Computed values

We ran DFT (r2SCAN) on LiMgSc6Zr4N12 [Fmm2] and found that its bulk elastic modulus is 211 GPa.
When SiC3 [Pnnm] is calculated with r2SCAN+rVV10, the bulk elastic modulus is 229 GPa.
We ran r2SCAN+rVV10 on Mg3WO2(OH)2S2 [P3m1] and found that its bulk elastic modulus is 62 GPa.
When Cu5Zn4Al [P4/mmm] is calculated with DFT (r2SCAN), the bulk elastic modulus is 136 GPa.
When Ca2Pd4Sn3 [Cmce] is calculated with DFT (r2SCAN), the bulk elastic modulus is 94 GPa.
We ran DFT (r2SCAN) on Cu4Mo5O17 [P-1] and found that its bulk elastic modulus is 86 GPa.
We ran r2SCAN+rVV10 on rucklidgeite (PbBi2Te4) [R-3m] and found that its bulk elastic modulus is 33 GPa. Experiment gives it a bulk modulus of 41.5 GPa (powder, synchrotron X-ray diffraction in a diamond anvil cell).
When Lu2SbTe [R-3m] is calculated with r2SCAN+rVV10, the bulk elastic modulus is 70 GPa.